Calculated properties

r²SCAN predicts that Mg7BeC16 (Cm, #8) (dopants close together) has an interaction energy of the pair (negative for attraction) of -0.542 eV.

TM gives the Cu(Ni) defect in Ba3CaNi (R-3m, #166) (sublattice concentration 1/7) a density of states within about 0.4 eV of the Fermi level of 0.952 states/eV per atom.

r2SCAN-L gives the (11-20) facet of Ru2RhCoAl4 (R3m, #160) (slab thickness = 8.3 Å) a density of states within about 0.2 eV of the Fermi level of 0.661 states/eV per atom.

PET-OMat-S (machine-learned potential) predicts that TaNb3W5 (Imm2, #44) has a transverse speed of sound in a polycrystal of 2.261 km/s and an elastic Debye temperature of 294.4 K.

r2SCAN+D3(BJ)+SOC predicts that the Sb(Ti) defect in TiSnSe4 (P-3m1, #164) (sublattice concentration 1/6) has a substitution energy of 3.20 eV.

r²SCAN gives the (100) facet of ScMo5 (Cmmm, #65) (slab thickness = 11.1 Å) a surface energy of 2.53 J/m².

r2SCAN+SOC predicts that the (10-10) facet of YScN2 (R-3m, #166) (slab thickness = 3.8 Å) has an electron affinity of 1.69 eV.

vdW-DF3-opt1 predicts that Ta2WAl (P4/mmm) has a density of states within about 0.4 eV of the Fermi level of 0.605 states/eV per atom.

r2SCAN+D3(BJ) gives the (010) facet of Al2Si2O7 (C2/m, #12) (slab thickness = 8.1 Å) a calculated band gap of 5.25 eV.

r²SCAN predicts that the (11-20) facet of Hf3ZrC2N2 (R3m, #160) (slab thickness = 6.5 Å) has a work function of 3.24 eV.

MS1 gives the (100) facet of Cu2AlBS4 (I-4, #82) (slab thickness = 7.6 Å) (remark: doubtful: it includes the strain energy of another functional's geometry) a surface energy of 1.09 J/m².

HISS gives the (100) facet of Ir3Rh (I4/mmm, #139) (slab thickness = 5.7 Å) (remark: doubtful: it includes the strain energy of another functional's geometry) a surface energy of 3.50 J/m².

r2SCAN+SOC gives HfW3C4 (P-1, #2) a density of states within about 0.4 eV of the Fermi level of 0.338 states/eV per atom.

WC predicts that ZnReF6 (R-3, #148) has a largest spin moment on one atom of 2.131 μB.

HSE06 predicts that the (10-10) facet of La3In2Ga (P-3m1, #164) (slab thickness = 18.8 Å) has a work function of 3.04 eV.

GGA-PBEsol gives Ni2InSnBi2 (P4_2/mcm, #132) a volume of 21.6 Å³ per atom.

GGA-PBEsol predicts that Rb2KCu3AsP (R3m, #160) has a longitudinal speed of sound in a polycrystal of 2.969 km/s, a transverse speed of sound in a polycrystal of 1.433 km/s and an elastic Debye temperature of 163.7 K.

HISS gives Sr3SeTe2 (P-3m1, #164) a calculated widest gap near the Fermi level of 2.800 eV and a calculated gap between filled and empty levels of 2.800 eV.

GGA-PBEsol gives Ti substituting for Mg in MgO2 (Pa-3) (1 in 16) a calculated widest gap near the Fermi level of 2.024 eV and a calculated gap between filled and empty levels of 0.542 eV. In experiments on MgO2 (Pa-3), the optical gap is 4.41 eV (nanostructure, UV-Vis absorption).

r²SCAN gives the V(Al)⁰ defect (14-fold site) in RhPt4Al5 (P4/m, #83) (supercell size: 30 atoms, reference: pure elements) a formation energy of 1.68 eV.

LDA gives the Hf(Ti) defect (site 2 of 2) in Ti2MoAl5 (P4/mmm, #123) (sublattice concentration 1/8) a density of states within about 0.4 eV of the Fermi level of 0.740 states/eV per atom.

GGA-PBEsol gives the (001) surface of Ni2SnAs (Pmmn) (13.0 Å film) a work function of 4.45 eV.

GGA-PBEsol predicts that CuTi2O5 (C2/c, #15) has a largest spin moment on one atom of 0.512 μB.

r2SCAN+D3(BJ) predicts that Te2AsPS (C2/m, #12) (remark: doubtful) has a mean electronic relative permittivity of 33.19 and a long-wavelength refractive index (mean over directions) of 5.761.